Computed values

Task: estimate the GGA-PBEsol result for Al$_{2}$PAs [R3m, No. 160].
Answer: lattice constant a 3.941 Å, lattice constant c 19.32 Å, density 3.064 g/cm³, mean distance to the nearest neighbour 2.393 Å, shortest distance from P to its first shell of neighbours 2.371 Å and longest distance from P to its first shell of neighbours 2.396 Å

Q: What does GGA-PBE give for ZrTi$_{3}$Si$_{4}$ [Pm, No. 6]?
A: The lattice constant a is 5.100 Å, the lattice constant b is 3.689 Å, the lattice constant c is 6.673 Å, the density is 4.592 g/cm³, the mean distance to the nearest neighbour is 2.520 Å and the β of the conventional cell is 90.60 °.

Q: What does GGA-PBEsol give for CaZrTa$_{2}$O$_{8}$ [C2, No. 5] (-1.5% (100) biaxial strain)?
A: The lattice constant a is 6.818 Å, the lattice constant b is 10.57 Å, the lattice constant c is 4.919 Å, the density is 7.572 g/cm³, the mean distance to the nearest neighbour is 1.957 Å and the shortest distance from Zr to its first shell of neighbours is 2.144 Å.

Q: What does GGA-PBE give for Sn$_{5}$Si$_{3}$ [P3m1, No. 156] (at a pressure of 2 GPa)?
A: The lattice constant a is 4.300 Å, the lattice constant c is 14.34 Å, the density is 4.901 g/cm³ and the mean distance to the nearest neighbour is 2.595 Å.

Q: What does GGA-PBE give for Hf$_{3}$Zr$_{2}$TiN$_{6}$ [Cm, No. 8] (-0.5% uniaxial deformation along [100])?
A: The lattice constant a is 13.89 Å, the lattice constant b is 3.194 Å, the lattice constant c is 6.386 Å, the density is 10.22 g/cm³, the mean distance to the nearest neighbour is 2.219 Å and the shortest distance from Ti to its first shell of neighbours is 2.199 Å.

In the lab, Na2La2Ti3O10 (I4/mmm) at ambient pressure shows a = 3.836, c = 28.538 Å (powder XRD).
Task: estimate the GGA-PBEsol result for layered perovskite Na$_{2}$La$_{2}$Ti$_{3}$O$_{10}$ (at a pressure of 2 GPa).
Answer: lattice constant a 3.815 Å, lattice constant c 28.27 Å, density 5.064 g/cm³ and mean distance to the nearest neighbour 1.991 Å

Q: What does GGA-PBE give for CsP$_{4}$F$_{13}$ [I$\bar{4}$, No. 82] (-2.25% uniaxial deformation along [001])?
A: The lattice constant a is 10.02 Å, the lattice constant c is 6.733 Å, the density is 2.473 g/cm³, the mean distance to the nearest neighbour is 1.756 Å, the shortest distance from P to its first shell of neighbours is 1.610 Å and the longest distance from P to its first shell of neighbours is 1.647 Å.

Task: estimate the PBE+U result for SrFe$_{2}$Al$_{2}$O$_{7}$ [C2/c, No. 15].
Answer: lattice constant a 13.62 Å, lattice constant b 9.395 Å, lattice constant c 5.677 Å and β of the conventional cell 106.9 °

Experiment gives unstrained GaSb (zincblende, F-43m) a = 6.096 Å (300 K) and a density of 5.614 g/cm³.
Q: What does GGA-PBE give for zinc-blende GaSb [F-43m] (-3% biaxial strain in the (111) plane)?
A: The lattice constant a is 6.120 Å, the density is 5.555 g/cm³, the mean distance to the nearest neighbour is 2.640 Å, the shortest distance from Ga to its first shell of neighbours is 2.640 Å, the longest distance from Ga to its first shell of neighbours is 2.683 Å and the strain normal to the (111) plane is 1.397 %.

Q: What does GGA-PBEsol give for Zn$_{2}$SSe [P3m1, No. 156] (-1.5% (0001) biaxial strain)?
A: The lattice constant a is 3.826 Å, the lattice constant c is 25.71 Å, the density is 4.927 g/cm³, the mean distance to the nearest neighbour is 2.344 Å, the shortest distance from S to its first shell of neighbours is 2.309 Å and the longest distance from S to its first shell of neighbours is 2.336 Å.

Task: estimate the GGA-PBEsol result for NbMo$_{3}$C$_{2}$N$_{2}$ [P3m1, No. 156] (-1.6% uniaxial deformation along [11$\bar{2}$0]).
Answer: lattice constant a 2.888 Å, lattice constant c 11.39 Å, density 8.825 g/cm³, mean distance to the nearest neighbour 2.161 Å, shortest distance from C to its first shell of neighbours 2.137 Å and longest distance from C to its first shell of neighbours 2.237 Å

Task: estimate the GGA-PBE result for PtNiGeSi [P2$_{1}$/m, No. 11].
Answer: lattice constant a 5.481 Å, lattice constant b 3.552 Å, lattice constant c 5.995 Å, density 10.09 g/cm³, mean distance to the nearest neighbour 2.361 Å and β of the conventional cell 90.20 °

Task: estimate the GGA-PBE result for Cu$_{2}$Al$_{2}$SbPCl$_{2}$ [C2, No. 5] (+0.8% (100) biaxial strain).
Answer: lattice constant a 12.37 Å, lattice constant b 5.811 Å, lattice constant c 6.533 Å, density 3.212 g/cm³, mean distance to the nearest neighbour 2.299 Å and shortest distance from Cu to its first shell of neighbours 2.198 Å

Q: What does PBE+U give for CuMnO$_{2}$F$_{2}$ [P2$_{1}$/c, No. 14]?
A: The lattice constant a is 7.276 Å, the lattice constant b is 5.005 Å, the lattice constant c is 7.189 Å and the β of the conventional cell is 102.2 °.

As measured, BaFe2As2 (I4/mmm) has a = 3.961, c = 13.02 Å (293 K, diffraction).
Task: estimate the GGA-PBE result for tetragonal Ba-122 (remark: doubtful).
Answer: lattice constant a 3.964 Å, lattice constant c 12.58 Å, density 6.701 g/cm³ and mean distance to the nearest neighbour 2.538 Å

Q: What does PBE+U give for NaSr$_{3}$VO$_{6}$ [R$\bar{3}$c, No. 167]?
A: The lattice constant a is 9.647 Å and the lattice constant c is 11.56 Å.

Q: What does r²SCAN give for HfZr2TiO8 [C222] (-2% uniaxial strain along [100])?
A: The lattice constant a is 5.463 Å, the lattice constant b is 10.48 Å, the lattice constant c is 5.638 Å, the density is 5.522 g/cm³, the mean distance to the nearest neighbour is 2.007 Å and the shortest distance from Hf to its first shell of neighbours is 2.064 Å.

Q: What does r²SCAN give for Hf2Zr2NbC3N2 [Imm2] (-1.5% biaxial strain in the (100) plane)?
A: The lattice constant a is 3.285 Å, the lattice constant b is 4.501 Å, the lattice constant c is 15.98 Å, the density is 9.786 g/cm³, the mean distance to the nearest neighbour is 2.250 Å and the shortest distance from N to its first shell of neighbours is 2.251 Å.

Task: estimate the rev-vdW-DF2 result for WPBr [P$\bar{6}$m2, No. 187].
Answer: lattice constant a 3.191 Å, lattice constant c 12.52 Å, density 8.871 g/cm³ and mean distance to the nearest neighbour 2.559 Å

Task: estimate the PBE+U result for Gd$_{3}$Sm$_{2}$Si$_{10}$ [P6/mmm, No. 191].
Answer: lattice constant a 4.098 Å and lattice constant c 20.41 Å

Q: What does GGA-PBE give for a 2D form of tantalum diselenide (TaSe$_{2}$)?
A: The lattice constant a is 3.473 Å, the mean distance to the nearest neighbour is 2.614 Å, the height between the outermost atoms is 3.355 Å, the shortest distance from Se to its first shell of neighbours is 2.614 Å and the longest distance from Se to its first shell of neighbours is 2.614 Å.

Task: estimate the GGA-PBE result for Ag$_{2}$ClBr [R$\bar{3}$m, No. 166].
Answer: lattice constant a 4.054 Å, lattice constant c 19.76 Å, density 5.864 g/cm³, mean distance to the nearest neighbour 2.845 Å, shortest distance from Cl to its first shell of neighbours 2.828 Å and longest distance from Cl to its first shell of neighbours 2.828 Å

Task: estimate the PBE+D3(BJ) result for NbMoS3Se [P3m1] (at 1.5 GPa).
Answer: lattice constant a 3.240 Å, lattice constant c 11.86 Å, density 5.603 g/cm³, mean distance to the nearest neighbour 2.446 Å, shortest distance from Mo to its first shell of neighbours 2.402 Å and longest distance from Mo to its first shell of neighbours 2.526 Å

Task: estimate the GGA-PBE result for HgZn7Se4S4 [Pm] (+1% biaxial strain in the (001) plane).
Answer: lattice constant a 6.997 Å, lattice constant b 4.032 Å, lattice constant c 13.03 Å, density 4.979 g/cm³, mean distance to the nearest neighbour 2.415 Å and shortest distance from Se to its first shell of neighbours 2.474 Å